Simulation summary

| Formula | Symmetry | Case | Functional | Remark | Result | experimental value |
|---|---|---|---|---|---|---|
| O2Sr | I4/mmm, no. 139 | - | r²SCAN | - | mean atomic volume 14.0 Å3/atom | volume 13.76 Å³/atom (diffraction) |
| AsGa3InP3 | Cm, no. 8 | (001) plane strained biaxially by -1% | PBEsol | - | hole conductivity effective mass (directional harmonic mean) 0.157 m_e; energy difference ΔE with respect to the unstrained lattice 2.049 meV/atom; average in-plane normal stress (+ tensile, − compressive) -1.419 GPa | - |
| AlF3 | Pm-3m | - | PBE | - | lowest ω_opt(Γ) (< 0 if imaginary) 216.7 cm⁻¹; average high-frequency dielectric constant 1.895; directionally averaged long-wavelength refractive index 1.376; extraordinary minus ordinary refractive index 0.000 | AlF3 (R-3c): refractive index 1.385 |
| AsCuS2 | P3m1, no. 156 | - | HSEsol | - | calculated band-gap energy 1.16 eV | - |
| ordered PbS0.25Se0.75 | P4/mmm, no. 123 | uniaxial [001] strain of -4.5%, laterally clamped | PBEsol | doubtful | energy difference ΔE with respect to the unstrained lattice 29.85 meV/atom | - |
| CoFe2Ni5 | Pmmm, no. 47 | - | PBE | - | heat of formation -0.08 eV/atom | - |
| Bi2GeTe4 | - | two-dimensional (2D) nanosheet, +1% in-plane biaxial strain | r²SCAN | - | lowest ω_opt(Γ) (< 0 if imaginary) -27.14 cm⁻¹ | - |
| W4S5Te3 | P3m1 | -1% uniaxial strain along [1-100] | PBE+D3(BJ) | - | mean ε_trans 0.200 % | - |
| Bi2CoFeO6 | R3, no. 146 | - | PBEsol | doubtful: the gap is so narrow that the bands may be inverted | electron band mass 1.24 m_e | - |
| Na3Au | Fm-3m | - | r²SCAN | - | lowest ω_opt(Γ) (< 0 if imaginary) 68.79 cm⁻¹ | - |
| ordered FeSn0.25Ge1.75 | Amm2, no. 38 | - | PBEsol | - | net spin moment 0.38 Bohr magnetons per atom | - |
| GaGeInO4 | R3m, no. 160 | - | PBEsol | - | lowest ω_opt(Γ) (< 0 if imaginary) 49.29 cm⁻¹ | - |
| Cu2NiZn | P4/mmm, no. 123 | -0.8% [110] uniaxial strain | PBE | - | mean atomic volume 12.0 Å3/atom | unstrained Cu2NiZn (P4/mmm): volume 12.01 Å³/atom (diffraction) |
| β-AlNi | - | - | PBEsol | - | electronic density of states near the Fermi level (within about 0.2 eV) 0.413 states/eV per atom; Fermi-surface average of v_F 7.029 10⁵ m/s; intraband plasma frequency ω_p (isotropic average) 7.257 eV; orientation-averaged ρλ product 7.236 10⁻¹⁶ Ω m² | - |
| Br2CsGeI | Amm2, no. 38 | - | r²SCAN | - | hole conductivity effective mass (directional harmonic mean) 0.127 m_e | - |
| Br3Cl3Cs2Sn2 | P4mm, no. 99 | +0.8% [100] uniaxial strain | HSE06@PBE | - | calculated band-gap energy 1.11 eV | unstrained CsSnCl1.5Br1.5 (alloy, Pm-3m): band gap 2.26 eV (diffuse reflectance) |
| Al2LuO6Y | P-3m1, no. 164 | (10-10) plane strained biaxially by -1% | PBE0@PBE | - | calculated band-gap energy 6.25 eV | - |
| ordered Mg0.75Cd0.25O | Pm-3m, no. 221 | biaxially strained by -1.5% in the (111) plane, cell otherwise fixed | PBE | - | electron band mass 0.26 m_e | - |
| Hg2PdPt | C2/m, no. 12 | - | PET-OMAD-S (machine-learned potential) | - | bulk elastic modulus 141 GPa | - |
| SiSBr2 | C2/m | - | PBE | - | electronic density of states near the Fermi level (within about 0.2 eV) 0.312 states/eV per atom | - |
| 24R-SiC | R3m | +1.2% uniaxial strain along [1-100] | Tersoff (force field) | - | mean atomic volume 10.4 Å3/atom | unstrained SiC (24-layer polytype, R3m): volume 10.37 Å³/atom (diffraction) |
| Pb2TiZrO6 | Pmm2 | - | optB88-vdW | - | mean atomic volume 14.0 Å3/atom | - |
| CrO6Te | P4cc, no. 103 | pressure: 2.5 GPa | PBEsol | - | mean atomic volume 11.9 Å3/atom | - |
| ordered Cd0.5Hg0.5S | P-4m2, no. 115 | biaxially strained by -2.25% in the (001) plane, cell otherwise fixed | GW (G0W0@PBE) | - | calculated minimum direct energy gap 0.790 eV | - |
| Al4NP2As | R3m | - | PBE | without LO-TO splitting | ω_max(Γ) 663 cm⁻¹ | - |
| ordered InP0.5As0.5 | P-4m2, no. 115 | - | MACE-MPA-0 (machine-learned potential) | - | mean atomic volume 28.1 Å3/atom | - |
| HfMnO6Sr2 | P4/mmm, no. 123 | - | PW91 | not the ground state | net spin moment 0.30 Bohr magnetons per atom | - |
| ordered Sc0.5Ga0.5N | Cm, no. 8 | - | LDA | - | mean atomic volume 12.1 Å3/atom | - |
| PbCd3Se4 | Cm | -2.4% biaxial strain in the (100) plane | LDA | - | length of lattice vector a 15.18 Å; b-axis length 4.232 Å; c-axis length 6.813 Å; crystal density 6.725 g/cm^3; average nearest-neighbor distance 2.614 Å; shortest Cd–X distance (X in the first shell) 2.543 Å | - |
| B3Co4 | C2/c, no. 15 | - | PBE | doubtful: it includes the strain energy of another functional's geometry | heat of formation -0.23 eV/atom | - |
| GdO4V | I4_1/amd, no. 141 | (110) plane strained biaxially by -1% | LAK | - | maximum local spin moment 6.702 μB | - |
| AgGaSeTe | Cc, no. 9 | (001) plane strained biaxially by -1.2% | PW91 | - | calculated band-gap energy 0.30 eV | - |